Computed values

Calculations on monoclinic ordered In<sub>0.5</sub>Ga<sub>0.25</sub>Al<sub>0.25</sub>As (Cm, No. 8) (+1.5% shear strain between [100] and [010]) with MACE-MPA-0+D3(BJ) (machine-learned potential) yield a ΔE vs. the undeformed cell of 0.303 meV per atom and a shear stress of 0.253 GPa.
Calculations on rhombohedral V<sub>2</sub>MnCoAs<sub>2</sub> (R3m, No. 160) (-4.5% biaxial strain in the (11-20) plane) with PET-OMat-S (machine-learned potential) yield a ΔE vs. the undeformed cell of 60.69 meV per atom and a ⟨σ<sub>∥</sub>⟩ (tension positive) of -16.47 GPa.
Calculations on monoclinic CoNi<sub>7</sub>Ge<sub>4</sub>Si<sub>4</sub> (Pm, No. 6) with SevenNet-0 (machine-learned potential) yield a V/N of 12.8 A^3/atom.
With PBEsol, we obtain for orthorhombic ScBAs<sub>2</sub> (Amm2, No. 38) a V/N of 17.3 A^3/atom.
With rSCAN, we obtain for monoclinic lithium beryllium silicate (Li<sub>2</sub>BeSiO<sub>4</sub>) (Pc, No. 7) (+2.25% uniaxial strain along [010]) a theoretical minimum direct band gap of 6.986 eV.
With optB88-vdW, we obtain for trigonal ordered Cd<sub>0.5</sub>Hg<sub>0.5</sub>MnS<sub>2</sub> (P3m1, No. 156) (on the lattice of CdHgZn2S4) a net magnetization of 1.25 μB/atom.
Calculations on trigonal magnesium germanium nitride (MgGeN<sub>2</sub>) (P3m1, No. 156) with SCAN (remark: doubtful: the gap is so narrow that the bands may be inverted) yield a CBM effective mass of 0.11 m_e.
Calculations on 1T-titanium(IV) telluride with optB88-vdW yield a V/N of 27.7 A^3/atom. In the lab, it shows a volume of 26.76 Å³/atom (diffraction).